DFT results

1. BaCa₂GaO₄F [#140], (001) in-plane biaxial strain of -1%: r²SCAN calculated band gap 5.0 eV
2. chalcopyrite silver indium diselenide, (110) in-plane biaxial strain of +1%: OFR2 (remark: doubtful: the gap is so narrow that the bands may be crossed or inverted) calculated band gap 0.1 eV; vs experiment: unstrained AgInSe2 (chalcopyrite, I-42d): band gap = 1.24 eV (300 K)
3. CaLaSe2 [P4/mmm], +1.5% biaxial strain in the (001) plane: r²SCAN volume 28 Å³/atom
4. Pb₇Se₃Te₄ [#166], uniaxially strained by -1.6% along [0001]: r²SCAN volume 32 Å³/atom
5. TlInSe [C2/m]: r²SCAN volume 30 Å³/atom
6. C₂H₈ClN₅O [#2]: r²SCAN+D4 volume 9 Å³/atom; vs experiment: volume = 9.67 Å³/atom (120 K, diffraction)
7. CuGaCl₄ [#82]: evGW0@r²SCAN calculated smallest direct gap 4.248 eV
8. W₂RuCo₂Si₄ [#156]: HSE03+SOC volume 14 Å³/atom